DFT results

Formula; Symmetry; Case; expt.; Method; Remark; Result
CuIr4Ni; #156; in the Co4NiCu lattice; -; r²SCAN; -; "⟨dNN⟩ 2.440 angstrom; average Ir-site bond length (12 nearest neighbors) 2.497 angstrom"
AlGeTa; #63; -; -; r²SCAN; -; "ρ 9.608 g/cc; ⟨dNN⟩ 2.650 angstrom; lattice parameter along the a axis 3.749 angstrom; lattice constant b 13.99 angstrom; lattice parameter c 3.699 angstrom; average Ta-site bond length (12 nearest neighbors) 2.882 angstrom"
Al2CuPt; #44; -; -; MACE-MPA-0 (machine-learned potential); -; volume per atom 14.2 Å3/atom
C14 TiCr2; P63/mmc; at 9 GPa; -; GGA-PBEsol; -; mean density of states in a window of roughly ±0.4 eV centred on EF 0.723 states/eV per atom
ScB3N4; Imm2; -; -; rev-vdW-DF2; -; volume per atom 10.4 Å3/atom
C18H10Cl2O2S2; #2; at a pressure of 3 GPa; C18H10Cl2O2S2 (P-1) at ambient pressure: optical gap 2.08 eV (295 K, optical spectroscopy); rVV10; -; theoretical bandgap 1.10 eV
C4H10NO5Re; #29; at a pressure of 1.5 GPa; -; r2SCAN+D3(BJ); doubtful; electron band mass 7.39 m_0
Al4SiSnTe2; #82; under biaxial strain of -1% in the (001) plane; -; HSE; -; "theoretical Eg^dir 1.571 eV; energy difference ΔE with respect to the unstrained lattice 1.511 meV/atom; mean biaxial stress (tension positive) -0.867 GPa"